Simulation summary

crystal, symmetry, case, functional, remark, result, observed
tetragonal AlBP2, "P-4m2, No. 115", keeping the AlBAs2 lattice, DFT (r2SCAN), -, theoretical smallest direct gap 1.136 eV, -
monoclinic NbY2KO6, "C2/m, No. 12", keeping the KLa2NbO6 lattice, hybrid DFT (HSE06), -, theoretical smallest direct gap 5.317 eV, -
trigonal AlBNP, "P3m1, No. 156", at 15 GPa, vdW-DF-cx, -, theoretical smallest direct gap 1.663 eV, -
cubic ZrMg6Te8, "Fm-3m, No. 225", -, PBE0, -, theoretical smallest direct gap 1.476 eV, -
NaCl-type magnesium selenide, -, +3.6% shear deformation between [110] and [001], HSE03, -, theoretical smallest direct gap 3.171 eV; energy relative to the unstrained structure 3.812 meV atom⁻¹; shear stress 1.675 GPa, "unstrained MgSe (zinc blende, F-43m): band gap = 4.05 eV (300 K)"
MgTe, F-43m, +1.6% uniaxial strain along [001], DSH, -, theoretical smallest direct gap 3.669 eV, unstrained MgTe (F-43m): band gap = 3.6 eV
MoN2, P63/mmc, "+2.4% uniaxial strain along [11-20], other dimensions held", DD-RSH-CAM, -, theoretical smallest direct gap 1.322 eV, -
CClN, Pmmn, -, GW (G0W0@PBE), -, theoretical smallest direct gap 9.177 eV, -
monoclinic Ge3SeTe2, "C2/c, No. 15", -, B3LYP, -, theoretical smallest direct gap 0.889 eV, -
BaSr2Ga3Sn3H3, R3, on the lattice of BaSr2In3Sn3H3, hybrid DFT (HSE06), -, theoretical smallest direct gap 0.309 eV, -
monoclinic PtSBr2, "P21/m, No. 11", -, r²SCAN+rVV10, -, theoretical smallest direct gap 1.592 eV, -
tetragonal ZrHfGe2O8, "I-4, No. 82", -, hybrid DFT (HSE06), -, theoretical smallest direct gap 6.080 eV, -
trigonal Zn2NaRbSb2, "P-3m1, No. 164", -, vdW-DF, -, theoretical smallest direct gap 0.633 eV, -
monoclinic BiAlGaSb, "Cc, No. 9", -, hybrid DFT (HSE06), -, theoretical smallest direct gap 0.432 eV, -
Al3P2Sb, I-4m2, on the lattice of Al3P2As, WC, -, theoretical smallest direct gap 1.019 eV, -
Cs2NaInH6, Fm-3m, at 3 GPa, hybrid DFT (HSE06), -, theoretical smallest direct gap 2.899 eV, -
layered perovskite Ta2SrK2O7, -, at 12 GPa, hybrid DFT (HSE06), -, theoretical smallest direct gap 3.950 eV, -
rhombohedral MoWO6, "R3m, No. 160", uniaxial strain ε = -1% along [0001], ωB97X, -, theoretical smallest direct gap 8.823 eV; energy relative to the unstrained structure 0.723 meV atom⁻¹; axial stress under uniaxial loading (tensile positive) -1.468 GPa, -
2H-molybdenum(IV) telluride, -, biaxially strained by -1% in the (0001) plane, hybrid DFT (HSE06), -, theoretical smallest direct gap 1.517 eV, "MoTe2 (P63/mmc): smallest direct gap = 1.06 eV (roughly, as the A exciton's energy, at an unstated temperature, by spectroscopic ellipsometry, on exfoliated multilayer flakes)"
rhombohedral Al3Ga2N5, "R3m, No. 160", at 4 GPa, revPBE0, -, theoretical smallest direct gap 5.113 eV, "Al0.6Ga0.4N (alloy, wurtzite, P63mc): band gap = 4.72 eV (film, 295 K, optical transmission)"
trigonal Ag2BaSe2, "P-3m1, No. 164", keeping the SrAg2Se2 lattice, DD-r²SCANH, -, theoretical smallest direct gap 2.003 eV, -
monoclinic SnCu4SiS6, "Cm, No. 8", "under biaxial strain of -3.6% in the (001) plane, other dimensions fixed", DD-PBE0, -, theoretical smallest direct gap 1.365 eV, "unstrained Cu2Sn0.5Si0.5S3 (alloy, Cc): band gap = 1.4 eV"
rhombohedral AlIn4As4Sb, "R3m, No. 160", -, evGW0@r²SCAN, doubtful: the result may have an error that comes from the set-up or the analysis, theoretical smallest direct gap 0.520 eV, -
trigonal Zn3MgSe3Te, "P3m1, No. 156", biaxially strained by +1% in the (11-20) plane, DFT (r2SCAN), -, theoretical smallest direct gap 0.996 eV, -